Volume: calculated and measured

### CaGa2Se4 (Fddd)
| source | value | notes |
|---|---|---|
| expt. | 25.00 Å³/atom | diffraction |
| r2SCAN meta-GGA | 25.46 Å³/atom | calculated |
| HSE06 hybrid DFT | 25.59 Å³/atom | calculated |
| r²SCANh | 25.39 Å³/atom | calculated |

### CsCl (Pm-3m)
| source | value | notes |
|---|---|---|
| expt. | 35.04 Å³/atom | diffraction |
| PET-OMAD-S (machine-learned potential) | 33.54 Å³/atom | calculated |
| DFT (PBE) | 36.99 Å³/atom | calculated |
| r2SCAN meta-GGA | 35.48 Å³/atom | calculated |
| PET-MAD-S 1.6 (machine-learned potential) | 35.46 Å³/atom | calculated |
| DFT-LDA | 31.41 Å³/atom | calculated |

### C14 Laves phase YTc2
| source | value | notes |
|---|---|---|
| expt. | 18.43 Å³/atom | diffraction |
| r2SCAN meta-GGA | 18.33 Å³/atom | calculated |
| DFT (PBE) | 18.52 Å³/atom | calculated |
| r²SCAN+rVV10 | 18.18 Å³/atom | calculated |

### HoCu2In (Fm-3m)
| source | value | notes |
|---|---|---|
| expt. | 17.77 Å³/atom | diffraction |
| DFT (PBEsol) | 17.18 Å³/atom | calculated |
| r²SCAN+rVV10 | 17.31 Å³/atom | calculated |
| r2SCAN meta-GGA | 17.57 Å³/atom | calculated |
| MACE-MPA-0 (machine-learned potential) | 18.47 Å³/atom | calculated |